rev-vdW-DF2+U predicts that BaAl₄ (space group I4/mmm, No. 139) has a mean atomic volume of 23.5 Å³/atom.
GGA-PBE gives Eu₃GaO (space group Pm3̄m, No. 221) (under uniaxial strain of +3% in the [111] direction) (remark: doubtful) a mean density of states in a window of roughly ±0.2 eV centred on E_F of 1.978 states/eV per atom and a spin polarisation near the Fermi level of 55.77 %.
GGA-PBE predicts that α-quartz germania has a bulk modulus B_0 of 38 GPa. In experiments on it, the bulk modulus is 26.5 GPa (quartz structure, isothermal, fitted pressure derivative 16.8, static compression).
GGA-PBEsol predicts that BeZn₃O₄ (space group P3m1, No. 156) has a formation energy per atom of -1.71 eV atom⁻¹.
GGA-PBE gives CoAgAl₂ (space group P4/mmm, No. 123) (remark: doubtful: it includes the strain energy of another functional's geometry) a formation energy per atom of -0.31 eV atom⁻¹.
LAK predicts that Fe₂CoPtNi₄ (space group Pmmm, No. 47) ([100], [010] shear strain component = +0.75%) has a computed bandgap of 0.00 eV.
GGA-PBE gives RuNiAl₂ (space group P4mm, No. 99) ([001] axis strained by +1.5%, remaining dimensions unchanged) a mean distance to the closest neighbouring atom of 2.554 angstrom, a minimum first-shell distance around Ru of 2.548 angstrom and a longest Ru–X distance (X = first-shell neighbor) of 3.094 angstrom.
PBE+D3(BJ) predicts that InSn (space group P6₃/mmc, No. 194) (biaxially strained by -0.5% in the (112̄0) plane) has an E_strain of 0.197 meV/atom and a mean in-plane stress σ_∥ (positive = tensile) of -0.187 GPa.
MACE-MPA-0 (machine-learned potential) predicts that Cd₂ZnTe₃ (space group P3m1, No. 156) (ordering with P3m1 symmetry, 17% of pairs unlike) has an energy relative to the P3m1 ordering with 33% unlike pairs of -0.742 meV/atom.
PET-MAD-S 1.6 (machine-learned potential) predicts that Zr₃Nb₃Ga₂ (space group Pmm2, No. 25) has a lowest q = 0 optical phonon frequency ν_opt (minus sign if imaginary) of 80.89 1/cm.
GGA-PBE predicts that WMo₂ (space group Fmmm, No. 69) (biaxially strained by +1% in the (100) plane) has a mean atomic volume of 16.1 Å³/atom.
GGA-PBE predicts that NaYZr₂O₆ (space group Amm2, No. 38) (at p = 6 GPa) has a longest Na–X distance (X = first-shell neighbor) of 2.410 angstrom and a ΔV/V of -4.390 %.
GGA-PBEsol gives MnFeF₄ (space group Cmmm, No. 65) a ρ_calc of 4.185 g/cm3, a mean distance to the closest neighbouring atom of 2.033 angstrom, a cell parameter a of 6.739 angstrom, a b lattice parameter of 6.772 angstrom, a lattice constant c of 3.248 angstrom and a mean Fe-site bond distance (CN = 6) of 2.068 angstrom.
GGA-PBEsol gives VNiZn (space group Imm2, No. 44) (same cell size and shape as VNiAg) a density of states at the Fermi energy of 1.190 states/eV per atom, a Fermi-surface average of v_F of 2.184 10⁵ m/s and a spin polarisation near the Fermi level of 0.85 %.
PET-OMat-S (machine-learned potential) predicts that TiSi₂C₂Sn (space group P3m1, No. 156) has a formation energy per atom of 0.10 eV atom⁻¹.
HSE06@PBE gives KBe₂BO₃F₂ (space group R32, No. 155) (at p = 10 GPa) a computed bandgap of 10.20 eV. Measurements on KBe2BO3F2 (R32) at ambient pressure find an optical gap of 8.43 eV (UV absorption edge).
r²SCAN predicts that hcp metallic lead (remark: doubtful) has a Fermi-surface average of v_F of 10.67 10⁵ m/s.
SevenNet-0 (machine-learned potential) predicts that Ni₈GeSi₇ (space group Pm, No. 6) (+3% biaxial strain in (100), no Poisson relaxation) has an E_strain of 19.60 meV/atom and a mean in-plane stress σ_∥ (positive = tensile) of 7.809 GPa.
GGA-PBEsol predicts that K₂SnF₄ (space group I4/mmm, No. 139) has a directionally averaged hole effective mass (harmonic mean) of 0.421 mₑ.
PET-OMAD-S (machine-learned potential) predicts that L12 Ag₃In (biaxially strained by -0.8% in the (111) plane) has an E_strain of 0.928 meV/atom and a mean in-plane stress σ_∥ (positive = tensile) of -1.069 GPa.
GW (G0W0@LDA) predicts that SnSiO₄ (space group Cmmm, No. 65) ([100] axis strained by +1%, remaining dimensions unchanged) has a computed bandgap of 3.67 eV.
GGA-PBE predicts that CuAu-I GaAlAs₂ (biaxially strained by +1% in the (001) plane) has an E_strain of 1.477 meV/atom and a mean in-plane stress σ_∥ (positive = tensile) of 1.033 GPa.
GGA-PBE predicts that La₂BiAlO₆ (space group P4/mmm, No. 123) (remark: doubtful) has a mean density of states in a window of roughly ±0.2 eV centred on E_F of 0.249 states/eV per atom.
LDA predicts that Mo₂RhNiAl₄ (space group R3̄m, No. 166) has a mean atomic volume of 13.4 Å³/atom.